First-principles data

compound, space group, system, method, remark, result, measured
TlMn3F7, Imma, -, PBE+U, -, largest local spin magnetic moment μ_spin 4.680 μ_B, -
CrRh2Ge, "I4/mmm, No. 139", -, MS0, -, largest local spin magnetic moment μ_spin 2.607 μ_B, -
Mg4ZrTiFe2Rh8, "I4/mmm, No. 139", -, r²SCAN, -, largest local spin magnetic moment μ_spin 3.424 μ_B, -
MgVO3, "Cmcm, No. 63", -, rSCAN, -, largest local spin magnetic moment μ_spin 1.019 μ_B; 50th-percentile optical transition energy 7.261 eV, -
OsS2Br12, C2/m, at 1 GPa, HSE, -, largest local spin magnetic moment μ_spin 1.379 μ_B, -
Sr2Cu2Cr2TeS5, "Pm, No. 6", on the lattice of Ba2Cu2Cr2TeS5, HSEsol, -, largest local spin magnetic moment μ_spin 3.127 μ_B, -
Sr2MnNbO6, "I4/m, No. 87", -, LAK, -, largest local spin magnetic moment μ_spin 3.663 μ_B, -
Rh2MnIn, "P4/mmm, No. 123", spins parallel, PBEsol+SOC, -, largest local spin magnetic moment μ_spin 3.526 μ_B; maximum absolute local orbital moment 0.025 μ_B, -
Co2PdSiO4, "Fmm2, No. 42", -, HSE, -, largest local spin magnetic moment μ_spin 2.631 μ_B, -
ErOH, "F-43m, No. 216", -, GGA-PBEsol, -, largest local spin magnetic moment μ_spin 2.816 μ_B, -
CsReF6, "R-3m, No. 166", -, MS2, -, largest local spin magnetic moment μ_spin 1.572 μ_B, -
AgTmSe2, "R-3m, No. 166", on the lattice of NaTmSe2, HSE, -, largest local spin magnetic moment μ_spin 1.959 μ_B, -
ferberite (FeWO4), P2/c, "+2.25% biaxial strain in the (001) plane, other dimensions held", LDA+U, -, largest local spin magnetic moment μ_spin 3.598 μ_B, "FeWO4 (P2/c): ordered moment 4.75 μB (for Fe, at 30 K, by neutron diffraction, on a powder)"
SrLaFeSnO6, "Pc, No. 7", -, r²SCAN+rVV10, not the ground state, largest local spin magnetic moment μ_spin 4.052 μ_B, -
Cr2Al, "P-3m1, No. 164", spins 120° spiral, GGA-PBEsol, -, largest local spin magnetic moment μ_spin 0.000 μ_B; total energy with respect to the solution started from parallel spins 0.003 meV per Cr atom; N(E) within ~0.4 eV of EF 0.637 states/eV per atom, Cr2Al (I4/mmm): ordered moment 0.95 μB (for Cr)
Cu2CoCrO4, "P-3m1, No. 164", spins up-up-down, GGA-PBEsol, -, largest local spin magnetic moment μ_spin 2.772 μ_B; total energy with respect to the solution started from parallel spins -0.140 meV per Cr atom, -
Na2HgMnCl6, "R3, No. 146", spins alternating (10-11) planes, HSE, -, largest local spin magnetic moment μ_spin 4.567 μ_B, -
Ca3Co3PbSn2, "Imm2, No. 44", -, GGA-PBE, -, largest local spin magnetic moment μ_spin 1.080 μ_B, -
ScTiCu4Ga2, "P4/mmm, No. 123", -, LDA (VWN), doubtful: the smearing may have much effect on the result, largest local spin magnetic moment μ_spin 0.000 μ_B, -
Cs3RbRhO4, "Cm, No. 8", +3.6% shear strain between [010] and [100], GGA-PBEsol, -, largest local spin magnetic moment μ_spin 1.525 μ_B; strain energy Es 1.004 meV per atom; shear stress 0.389 GPa, -
MoBr4, C2/m, -0.8% uniaxial strain along [001], r²SCAN+rVV10, -, largest local spin magnetic moment μ_spin 0.824 μ_B, -
RbMgCrF6, "P312, No. 149", -, DFT-LDA, -, largest local spin magnetic moment μ_spin 2.355 μ_B, -
CoGa2S4, "I-4, No. 82", spins parallel, PBEsol+U, -, largest local spin magnetic moment μ_spin 2.332 μ_B, -
Li2US3, C2/m, -, PBEsol+U+SOC, -, largest local spin magnetic moment μ_spin 1.470 μ_B; maximum absolute local orbital moment 3.509 μ_B, -
Mn6FeInO2, Fm-3m, -, HSE, -, largest local spin magnetic moment μ_spin 4.078 μ_B, -
PrAlH6, R-3m, -, GGA-PBEsol, -, largest local spin magnetic moment μ_spin 1.863 μ_B, -
Ca2RhZnO6, "C2/m, No. 12", at 5 GPa, MGGAC, -, largest local spin magnetic moment μ_spin 1.532 μ_B, -
UFeS3, "Cmcm, No. 63", -, HSE, -, largest local spin magnetic moment μ_spin 1.825 μ_B, -
Ca2Co2CuO5, Amm2, -, HSE, "doubtful: the cells may be in different spin or electronic states, so their differences needn't come from the stated change", largest local spin magnetic moment μ_spin 1.015 μ_B, -
Ag2CoGeSe4, "Pmn2_1, No. 31", spins parallel, HSE, -, largest local spin magnetic moment μ_spin 2.400 μ_B, -
CrBiSe2, "R-3m, No. 166", -, HSE, -, largest local spin magnetic moment μ_spin 3.094 μ_B, -
CuFe5Se8, F-43m, -, M06-SX, "doubtful: the run may have ended in a false, metastable or unconverged electronic or spin state", largest local spin magnetic moment μ_spin 3.296 μ_B, -